Simulation summary

Sn2ZrBa3O9 [Cmmm] by PBE (remark: doubtful) => directionally averaged hole effective mass (harmonic mean) 1.110 mₑ
LuYAl2O6 [P4/mmm] by PBEsol => directionally averaged hole effective mass (harmonic mean) 0.725 mₑ
InCuPI [I2_12_12_1], [010]–[001] shear strain: +1.5% by PBE (remark: doubtful: the gap is so narrow that the bands may be inverted) => directionally averaged hole effective mass (harmonic mean) 0.177 mₑ
Ba2TiSnO6 [P4/mmm], +2.4% uniaxial strain along [001], other dimensions held by r²SCAN (remark: doubtful) => directionally averaged hole effective mass (harmonic mean) 1.489 mₑ
2H-WS2 [P63/mmc] by rev-vdW-DF2 => directionally averaged hole effective mass (harmonic mean) 0.685 mₑ [lab value: WS2 (single layer, P63/mmc): hole mass = 0.4 m_e (monolayer, film, 110 K, ARPES)]
Lu2CH2 [I-4m2] by mBJ => directionally averaged hole effective mass (harmonic mean) 0.590 mₑ
Hf2SrBaO6 [Pmm2], pressure: 3 GPa by PBE (remark: doubtful) => directionally averaged hole effective mass (harmonic mean) 1.221 mₑ
CuPt-ordered Ga0.5Al0.5As, under uniaxial strain of +1.5% in the [0001] direction by PBEsol => directionally averaged hole effective mass (harmonic mean) 0.130 mₑ, strain energy E_s 1.976 meV/atom, uniaxial stress (tension positive) 1.864 GPa
ZrSSe, 2D sheet, in the unit cell of SnSSe by PBEsol => directionally averaged hole effective mass (harmonic mean) 0.202 mₑ
Pb3ZrTi2O9 [P4mm], +3% uniaxial strain along [110] by PBE => directionally averaged hole effective mass (harmonic mean) 0.591 mₑ, strain energy E_s 4.802 meV/atom, uniaxial stress (tension positive) 3.349 GPa
ordered MoS1.5Te0.5, 2D sheet, +3% in-plane biaxial strain by PBEsol => directionally averaged hole effective mass (harmonic mean) 2.982 mₑ, strain energy E_s 23.31 meV/atom, avg. in-plane σ_2D (tension > 0) 4.108 N/m
ZrPbO3 [Amm2], under uniaxial strain of -2% in the [010] direction by PBE => directionally averaged hole effective mass (harmonic mean) 0.634 mₑ, strain energy E_s 3.367 meV/atom, uniaxial stress (tension positive) -3.446 GPa
AlB5N3P3 [Amm2] by PBEsol+D3 => directionally averaged hole effective mass (harmonic mean) 0.180 mₑ
perovskite MgGeO3, (001) in-plane biaxial strain of -0.5% by LDA (remark: doubtful) => directionally averaged hole effective mass (harmonic mean) 1.581 mₑ
Sn3GeSi2N8 [Pm], under uniaxial strain of +1.5% in the [010] direction by optB88-vdW (remark: doubtful) => directionally averaged hole effective mass (harmonic mean) 1.681 mₑ
SnGeSi2O8 [Immm] by mBJ => directionally averaged hole effective mass (harmonic mean) 1.562 mₑ
Zn2Mg2S3Se [P3m1], (10-10)-plane biaxial strain: +2.4%, cell clamped out of plane by revPBE+SOC => directionally averaged hole effective mass (harmonic mean) 0.600 mₑ
SnSiO4 [C2], +3% biaxial strain in the (010) plane by LDA (remark: doubtful) => directionally averaged hole effective mass (harmonic mean) 5.834 mₑ
HfGeZrTiO8 [I-4], (001)-plane biaxial strain: +2.4%, cell clamped out of plane by PBEsol => directionally averaged hole effective mass (harmonic mean) 2.315 mₑ, strain energy E_s 19.85 meV/atom, average in-plane stress (σ_xx + σ_yy)/2 (tensile > 0) 12.60 GPa
TiHfSn2O6 [Amm2], +2.4% strain along [001], no Poisson relaxation by LAK => directionally averaged hole effective mass (harmonic mean) 0.549 mₑ
CSi2O6 [C222], at 2 GPa by PBEsol (remark: doubtful) => directionally averaged hole effective mass (harmonic mean) 2.275 mₑ
Zn3SiO5 [P4/nmm] by PBE (remark: doubtful) => directionally averaged hole effective mass (harmonic mean) 1.469 mₑ
Hf3SnPb2O9 [P4/mmm] by LAK => directionally averaged hole effective mass (harmonic mean) 0.553 mₑ
NbTaO5 [P2/m], (001)-plane biaxial strain: +1.5%, cell clamped out of plane by PBEsol (remark: doubtful) => directionally averaged hole effective mass (harmonic mean) 2.121 mₑ
InBAsSb [R3m] by LAK (remark: doubtful: the gap is so narrow that the bands may be inverted) => directionally averaged hole effective mass (harmonic mean) 0.080 mₑ
ordered Hf0.75Zr0.25O2 [P-4m2], (100) in-plane biaxial strain of -1% by r²SCAN (remark: doubtful) => directionally averaged hole effective mass (harmonic mean) 1.215 mₑ
W2SSe3 [Pmn21], -2.25% biaxial strain in the (001) plane by GFN1-xTB (tight binding) (remark: doubtful) => directionally averaged hole effective mass (harmonic mean) 0.919 mₑ
Li4SrSe2I2 [P4/mmm], +1% uniaxial strain along [110] by RPBE => directionally averaged hole effective mass (harmonic mean) 0.794 mₑ, strain energy E_s 0.299 meV/atom, uniaxial stress (tension positive) 0.348 GPa
Zr3Si3N8 [R3] by AM05 => directionally averaged hole effective mass (harmonic mean) 1.427 mₑ
Zn2PbMgTe4 [P-4m2] by r²SCAN => directionally averaged hole effective mass (harmonic mean) 0.704 mₑ
ZnBeCd4Se2Te4 [P3m1] by PBEsol (remark: doubtful: the gap is so narrow that the bands may be inverted) => directionally averaged hole effective mass (harmonic mean) 0.178 mₑ
monoclinic WO3 [P2_1/c], (001)-plane biaxial strain: +4.5%, cell clamped out of plane by PBE (remark: doubtful) => directionally averaged hole effective mass (harmonic mean) 1.938 mₑ